## ordered Cd0.5Zn0.5S in I-42d, on the lattice of MgZnS2
HSE12s results
theoretical electronic band gap: 2.9 eV

## Hg3S2Se in P31m
DFT-PBEsol results
B0: 57 GPa

## Cs2PdClBr3 in Amm2
DFT-PBEsol results
remark: without LO-TO splitting
highest optical phonon frequency at Γ: 304 cm^-1

## ordered Sc0.25In0.5Ga0.25N in C2/m
DFT-r2SCAN results
atomic volume: 12 Å³/atom

## Li4H2O2BrCl in Pm
r²SCAN+D3(BJ)-ATM results
me*: 0.50 mₑ

## C6Br4O6Ru2 in C2/m, at 2 GPa
rVV10 results
lowest optical-branch frequency at the BZ center (negative for an imaginary mode): 32.54 cm^-1

## ordered PtS0.5Se0.5 in P-4m2
DFT-r2SCAN results
formation energy: -0.4 eV/atom

## double perovskite Ba2MgTeO6
DFT-r2SCAN results
remark: doubtful: two programs disagree under PBEsol
theoretical direct gap Eg,dir: 2.880 eV

## ordered K0.5Na0.5MgSn2O5F in C2/m
DFT-r2SCAN results
me*: 0.44 mₑ

## MgMnCr4Se8 in F-43m
DFT-PBEsol results
atomic volume: 21 Å³/atom

## Ni2VPO7 in Cm
DFT-r2SCAN results
total magnetic moment per atom: 0.4 Bohr magnetons per atom

## NiCu4Sn in F-43m
DFT-PBEsol results
volumetric mass density: 9.249 g/cm3
avg. NN distance rNN: 2.522 Å
unit-cell edge length a: 6.767 Å
⟨dNN⟩ (Ni site, 16-fold coordination): 2.836 Å

## CrAu3 in Pm-3m
DFT-HSE06 results
lowest optical-branch frequency at the BZ center (negative for an imaginary mode): 85.96 cm^-1

## chalcopyrite silver gallium disulfide, +3% biaxial strain in the (110) plane
DFT (LDA) results
atomic volume: 21 Å³/atom
measured: unstrained AgGaS2 (I-42d): volume 21.30 Å³/atom (diffraction)

## Ti2Cu3Ag in P-6m2
DFT-HSE06 results
B0: 129 GPa

## HfTi5N6 in P4/mmm
DFT-PBEsol results
formation energy: -1.9 eV/atom

## Lu2OSeF2 in R-3m, -1% biaxial strain in the (11-20) plane
DFT-PBEsol results
theoretical direct gap Eg,dir: 2.782 eV

## Li4OBrI in I4mm
DFT (LDA) results
remark: doubtful
direction-averaged hole mass mh (harmonic mean): 1.889 mₑ

## In2CO in I-42d
DFT-r2SCAN results
lowest optical-branch frequency at the BZ center (negative for an imaginary mode): 101.3 cm^-1

## WSSe in R3m
r²SCAN+D3(BJ) results
lowest optical-branch frequency at the BZ center (negative for an imaginary mode): 205.6 cm^-1

## CaLaSe2 in P4/mmm
DFT-PBEsol results
remark: without LO-TO splitting
highest optical phonon frequency at Γ: 195 cm^-1

## Mg3Cd2HgS6 in P3m1
DFT-r2SCAN results
unit-cell edge length a: 4.100 Å
c-axis lattice parameter: 19.91 Å
volumetric mass density: 3.958 g/cm3
avg. NN distance rNN: 2.484 Å

## HfVF6 in Fm-3m
DFT-HSE06 results
highest spin moment of any atom: 2.714 μB

## K2Li2TiSe4 in C222
DFT-PBEsol results
lowest optical-branch frequency at the BZ center (negative for an imaginary mode): 29.14 cm^-1
one-third of the trace of the high-frequency dielectric tensor: 4.497
mean long-wavelength refractive index: 2.121